Simulation summary

* Y₂AgSn (P4/mmm, No. 123): GAM (remark: doubtful: it relaxed to a cell whose proportions differ from the given one's by over 8%) atomic volume 26.0 Å^3/atom
* 4H-SiC: N12 atomic volume 10.0 Å^3/atom [experimental value: SiC (51-layer polytype, R3m): volume = 10.34 Å³/atom (diffraction)]
* NaRhS₂ (P3̄m1, No. 164): PBEsol atomic volume 17.5 Å^3/atom
* InGaGe₂O₇ (Imma, No. 74): LDA atomic volume 9.8 Å^3/atom
* Ir2PdMg3 (Cmmm): SevenNet-0 (machine-learned potential) atomic volume 15.5 Å^3/atom
* CdGa₂Te₄ (R3̄m, No. 166): LDA atomic volume 30.4 Å^3/atom [experimental value: CdGa2Te4 (I-4): volume = 31.32 Å³/atom (diffraction)]
* Rb₃Br₂Cl (Cmcm, No. 63): SevenNet-l3i5 (machine-learned potential) atomic volume 42.0 Å^3/atom
* Zr4GaSiC2 (P-6m2): HSE06 atomic volume 16.4 Å^3/atom